Simulation summary

We ran GGA-PBEsol on PdCu₂Zn₃ in P4/mmm, tetragonal and found that its volume per atom is 12.8 Å³/atom. When Cl incorporated on the Se sublattice (3-fold site) in Sb₆Se₄Te₅ in C2/m, monoclinic (site fraction 1/12) is calculated with mBEEF (remark: doubtful: it includes the strain energy of another functional's geometry), the substitutional energy is -0.51 eV. We ran r²SCAN on a neutral vacant S site (5-fold site) in CsPS₃ in Immm, orthorhombic (40 atoms/cell) and found that its mean radial shift ⟨Δr⟩ of the defect's first neighbours (negative if inward) is -0.170 Å and its maximum host-atom displacement Δr_max is 0.222 Å. When L12 PdCu3 in Pm-3m is calculated with SCAN+rVV10, the electronic DOS in a window of about ±0.4 eV centered on the Fermi energy is 0.369 states/eV per atom. We ran HSE on Sc₂SiSe(10-10) in R-3m, rhombohedral (10.9 Å slab) and found that its electronic DOS in a window of about ±0.2 eV centered on the Fermi energy is 0.360 states/eV per atom. We ran GGA-PBEsol on Ga incorporated on the Ge sublattice in orthorhombic magnesium germanium nitride in Pna2₁, orthorhombic (site fraction 1/8) (remark: doubtful: the moment doesn't fit the electron count, so bands are partly filled on this k-mesh) and found that its M_tot per cell is 0.563 Bohr magnetons and its maximum local spin moment is 0.083 Bohr magnetons. We ran rVV10 on a neutral Sn interstitial in NbSn2S6 in R-3 (36-atom cell) and found that its electronic DOS in a window of about ±0.4 eV centered on the Fermi energy is 0.305 states/eV per atom. We ran HSE on a neutral Sb vacancy (next to 1 Al and 3 In) in In4Al4As5Sb3 in Cm (32-atom cell) and found that its theoretical electronic gap between occupied and empty levels is 0.000 eV. We ran HSE on In₂Al₈N₈SbAs in P-4, tetragonal and found that its theoretical bandgap is 2.07 eV. We ran r²SCAN on Rh incorporated on the Pd sublattice in L12 FePd₃ in Pm-3m, cubic (site fraction 1/24) and found that its electronic DOS in a window of about ±0.4 eV centered on the Fermi energy is 0.712 states/eV per atom, its degree of spin polarisation around EF is -40.42 % and its maximum local spin moment is 3.564 Bohr magnetons. We ran MS2 on strontium metaantimonate in C2/m, monoclinic and found that its volume per atom is 15.1 Å³/atom. In the lab, SrSb2O6 (P-31m) shows a volume of 14.35 Å³/atom (294 K, diffraction). We ran r²SCAN on Bi₂SeO₆(110) in Ccce, orthorhombic (10.7 Å slab) and found that its E_vac − E_VBM is 6.85 eV.